crystal & space group & case & method & remark & highest zone-center phonon frequency [cm-1] & observed \\
\hline
tetragonal HfV$_{3}$P$_{2}$ & #107 & (110)-plane biaxial strain: +1.5%, cell clamped out of plane & r2SCAN & without LO-TO splitting & 402 & - \\
orthorhombic PtAu$_{5}$ & #65 & - & EAM (force field) & without LO-TO splitting & 128 & - \\
MnP-type NiSi & #62 & +2% strain applied along the [100] axis & HSE06 & without LO-TO splitting & 425 & NiSi (Pnma): highest zone-centre phonon 398 cm⁻¹ (film, Raman scattering at room temperature) \\
beta-InSe & - & -1% strain applied along the [11-20] axis & r²SCAN+D3(BJ) & without LO-TO splitting & 230 & unstrained InSe (P63/mmc): highest zone-centre phonon 227 cm⁻¹ (micro-Raman at room temperature) \\
trigonal Ca$_{3}$Se$_{2}$Te & #164 & - & HSE06 & without LO-TO splitting & 246 & - \\
tetragonal CdGeN$_{2}$ & #122 & - & PET-MAD-S 1.6 (machine-learned potential) & without LO-TO splitting & 773 & - \\
tetragonal Nb$_{2}$Se & #129 & - & r²SCAN+D3(BJ) & without LO-TO splitting & 266 & - \\
tetragonal CsKAl$_{2}$Pb$_{2}$ & #99 & - & r2SCAN & without LO-TO splitting & 252 & - \\
orthorhombic RbNa$_{2}$H$_{3}$ & #71 & lattice fixed to that of CsNa$_{2}$H$_{3}$ & r2SCAN & without LO-TO splitting & 925 & - \\
trigonal RbIrSe$_{2}$ & #164 & - & PET-OMat-S (machine-learned potential) & without LO-TO splitting & 205 & - \\
tetragonal La$_{2}$Pd$_{2}$PBiO$_{2}$ & #99 & 2.5 GPa & PBEsol & without LO-TO splitting & 387 & - \\
tetragonal ordered Sc$_{0.75}$Ga$_{0.25}$N & #139 & 10 GPa & PBEsol & without LO-TO splitting & 591 & - \\
tetragonal Ti$_{2}$TaNbC$_{4}$ & #99 & - & PET-MAD-S 1.6 (machine-learned potential) & without LO-TO splitting & 632 & - \\
cubic La$_{3}$GaC & #221 & lattice fixed to that of Gd$_{3}$GaC & r2SCAN & without LO-TO splitting & 181 & - \\
tetragonal CdHgZn$_{2}$S$_{4}$ & #111 & sheared by +1.8% between the [110] and [001] axes & Stillinger-Weber (force field) & without LO-TO splitting & 447 & - \\
rhombohedral Al$_{6}$BAs$_{7}$ & #160 & - & PBEsol & without LO-TO splitting & 622 & - \\